Simulation summary

ScGaAl2N4 [Cm] was studied in HSEsol, where its theoretical band gap equals 4.13 eV.
4H-SiC [P6_3mc] (+2.4% uniaxial strain along [1-100], other dimensions held) was studied in GGA-PBEsol, where its theoretical band gap equals 1.99 eV. In experiments on unstrained SiC (4H, P63mc), the band gap is 3.27 eV.
ferroelectric orthorhombic HfO2 (+1.5% biaxial strain in the (001) plane) was studied in GGA-PBE, where its theoretical band gap equals 4.47 eV. When unstrained HfO2 (phase not stated) is measured, the band gap is 5.8 eV.
Within LDA, WMo3Te8 [Pmm2] is found to have a theoretical band gap of 0.77 eV.
Sn2GeSi [P-4m2] (+1% uniaxial strain along [110], other dimensions held) was studied in LAK, where its theoretical band gap equals 0.16 eV.
ScTiIr4 [F-43m] was studied in GGA-PBE, where its theoretical band gap equals 0.00 eV.
A 2D sheet of O3Br was studied in GGA-PBE, where its theoretical band gap equals 0.97 eV.
A sheet of Ga3Sb2N was studied in r²SCAN, where its theoretical band gap equals 0.00 eV.
In4Se3S [P3m1] (-1% uniaxial strain along [1-100]) was studied in HSE06@PBE, where its theoretical band gap equals 1.09 eV.
Within GGA-PBEsol, WTiO4 [Cmmm] (at 2.5 GPa) is found to have a theoretical band gap of 0.00 eV.
Within HSE06@PBE, a sheet of BiSb5Te9 (-1% uniaxial strain in its plane, at right angles to a shortest lattice vector) is found to have a theoretical band gap of 1.09 eV.
Within HSE06@PBE, Cs2AgBiCl6 double perovskite [Fm-3m] (-2.4% biaxial strain in the (111) plane) is found to have a theoretical band gap of 2.80 eV. When unstrained Cs2AgBiCl6 (double perovskite, Fm-3m) is measured, the band gap is 2.77 eV.
ZrRuSi [P-62m] (+1% biaxial strain in the (11-20) plane) was studied in r²SCAN, where its theoretical band gap equals 0.00 eV. Experiment gives unstrained ZrRuSi (Fe2P type, P-62m) a band gap of 0 eV (a metal, no gap).
InGaAl4P6 [C222] (-0.75% uniaxial strain along [010]) was studied in WC, where its theoretical band gap equals 1.46 eV.
Within GFN1-xTB (tight binding), GeSi11 [Pmm2] (+1% uniaxial strain along [010]) is found to have a theoretical band gap of 0.43 eV.
Within revPBE, RbMgF3 [Pm-3m] (on the lattice of CsMgF3) is found to have a theoretical band gap of 6.53 eV.
Zr2NbRu3Si3 [Amm2] (-1% uniaxial strain along [010]) was studied in GGA-PBEsol, where its theoretical band gap equals 0.00 eV.
MgZn2S3 [P3m1] (+2% biaxial strain in the (0001) plane) was studied in GGA-PBEsol, where its theoretical band gap equals 2.21 eV.
InY2AlN4 [P3m1] (-1% biaxial strain in the (0001) plane) was studied in GGA-PBEsol, where its theoretical band gap equals 1.17 eV.
ZrO2 [Pbcn] was studied in LDA, where its theoretical band gap equals 3.61 eV. Measurements on ZrO2 (phase not stated) find a band gap of 5.8 eV.
KYBiTaO6 [P4mm] was studied in PBE+D3(BJ), where its theoretical band gap equals 1.54 eV.
Na5PF2 [P4/mmm] (at 12 GPa) was studied in LDA, where its theoretical band gap equals 0.00 eV.
Within HSE06@PBE, MgCdZn2O4 [Pm] (+1.6% biaxial strain in the (001) plane) is found to have a theoretical band gap of 2.23 eV.
cuprite (Cu2O) (+3% uniaxial strain along [111]) was studied in GW (G₀W₀@PBE), where its theoretical band gap equals 0.99 eV. In the lab, unstrained Cu2O (cubic cuprite, Pn-3m) shows a band gap of 2.17 eV (4 K, optical spectroscopy).